Calculated properties

germanium ditelluride (GeTe<sub>2</sub>) (P3<sub>2</sub>21) by DFT-LDA -> volume 30 Å³ per atom
MnFePd<sub>3</sub>Ni<sub>3</sub> (P-4m2), -1% biaxial strain in the (001) plane by PET-OMat-S (machine-learned potential) -> volume 13 Å³ per atom
Nb2WCN2 (P3m1) by DFT (PBE) -> volume 11 Å³ per atom
HfSiC<sub>2</sub> (P6<sub>3</sub>mc) by DFT (r2SCAN) -> volume 13 Å³ per atom
double perovskite Ba2CoMoO6, at 4.5 GPa by DFT (PBE) -> volume 13 Å³ per atom [observed: Ba2CoMoO6 (Fm-3m) at ambient pressure: volume 13.22 Å³/atom (diffraction)]
La<sub>2</sub>CoAlO<sub>6</sub> (P4/mmm) by DFT (PBE) -> volume 11 Å³ per atom
cubic trilithium bismuthide, -2.25% uniaxial strain along [111] by revPBE -> volume 19 Å³ per atom
cubic SrTiO3 (Pm-3m), +1.6% biaxial strain in the (001) plane by DFT (PBEsol) -> volume 12 Å³ per atom [observed: unstrained SrTiO3 (Pm-3m): volume 11.91 Å³/atom (diffraction)]
CaSc<sub>2</sub>Si<sub>2</sub>O<sub>8</sub> (P-3c1), -0.8% biaxial strain in the (0001) plane by DFT (PBE) -> volume 15 Å³ per atom
Ce<sub>3</sub>TiO<sub>8</sub> (P4/mmm) by DFT (PBE) -> volume 13 Å³ per atom
Nb<sub>2</sub>WMoS<sub>8</sub> (Pmm2), +2% biaxial strain in the (010) plane by rev-vdW-DF2 -> volume 19 Å³ per atom
InAl<sub>2</sub>P<sub>2</sub>Sb (P3m1) by r²SCAN+D3(BJ)-ATM -> volume 25 Å³ per atom